DFT results

Ca2GeS4 in P21/m, #11 (ε_[001] = -1.2%, uniaxial) was studied in GGA-PBEsol, where its strain-induced change in total energy equals 0.801 meV per atom and its uniaxial stress (tension positive) equals -0.857 GPa.

Within r2SCANh, C3H3IN2O3 in P21/m (at 4.5 GPa) is found to have a calculated bandgap energy of 3.13 eV.

Measurements on CuS (P63/mmc) find a formation enthalpy of -53.1 kJ/mol (298 K). CuS in P63mc was studied in rSCAN (remark: doubtful: it includes the strain energy of another functional's geometry), where its ΔH_f equals -0.27 eV per atom.

As measured, Sc2Se3 (Fddd) has a = 7.668, b = 10.846 Å (diffraction cell quoted from ICSD 651804, on the paper's own axes) and a density of 4.55 g/cm³ (Sc2S3 type, orthorhombic, 298 K). scandium(III) selenide in Fddd, #70 was studied in r²SCAN, where its unit cell dimension a equals 7.734 Å, its b-axis length equals 10.89 Å, its lattice parameter c equals 23.11 Å, its theoretical density equals 4.462 g/cm3, its average nearest-neighbor distance ⟨d_NN⟩ equals 2.693 Å and its shortest Se nearest-neighbour distance equals 2.692 Å.

Within GGA-PBEsol, copper cadmium tin sulfide in Ama2, #40 is found to have a ΔH_f of -0.36 eV per atom.

InIr4TlU4 in P4/m, #83 ((001)-plane biaxial strain: +0.75%) was studied in CHGNet 0.3.0 (machine-learned potential), where its volume per atom equals 21.4 Å3/atom.

Within GGA-PBEsol, Al3GaTe8Zn2 in C2, #5 is found to have a ΔH_f of -0.39 eV per atom.

AlB2In5N8 in P3m1, #156 (at 3 GPa) was studied in r2SCANh, where its calculated bandgap energy equals 0.81 eV.

Within DFT-LDA, NpNi2Sn2 in I4/mmm (remark: doubtful: it includes the strain energy of another functional's geometry) is found to have a ΔH_f of 0.19 eV per atom.

Within HSE, Ba2In2MnO6 in R-3m, #166 is found to have a largest local magnetic moment (spin contribution) of 3.075 Bohr magnetons.

Within PBEsol+DMFT, Ge2Hf2Pd4Si2Zr in Immm, #71 is found to have a maximum PM-phase persistent d-shell moment of 0.025 Bohr magnetons, a maximum short-time (τ = 0) d-shell moment of 0.781 Bohr magnetons and a quasiparticle mass enhancement 1/Z of 1.012.

Experimentally, unstrained Ni3Sn (Pm-3m) has a volume of 13.03 Å³/atom (diffraction). L12 Ni3Sn in Pm-3m, #221 (ε_[001] = -2.4%, uniaxial) was studied in GGA-PBEsol, where its volume per atom equals 12.4 Å3/atom.